How well do first-principles methods describe Sr2Bi (I4/mmm)?

Volume
- calculated, DFT (LDA): 36.32 Å³/atom
- calculated, PET-MAD-S 1.6 (machine-learned potential): 39.13 Å³/atom
- calculated, CHGNet 0.3.0 (machine-learned potential): 41 Å³/atom
- calculated, PBE+D4: 38.77 Å³/atom
- calculated, DFT (r2SCAN): 39.51 Å³/atom
- calculated, rSCAN: 39.78 Å³/atom
- calculated, r2SCAN+rVV10: 38.73 Å³/atom
- calculated, rev-vdW-DF2: 38.48 Å³/atom
- calculated, PET-OMat-S (machine-learned potential): 40.15 Å³/atom
- calculated, DFT-PBE: 39.96 Å³/atom
- calculated, PBE+D3(BJ): 38.45 Å³/atom
- calculated, SevenNet-0 (machine-learned potential): 40.27 Å³/atom
- calculated, PET-OMAD-S (machine-learned potential): 37.84 Å³/atom
- calculated, DFT-PBEsol: 37.89 Å³/atom
- measured: 36.98 Å³/atom (diffraction)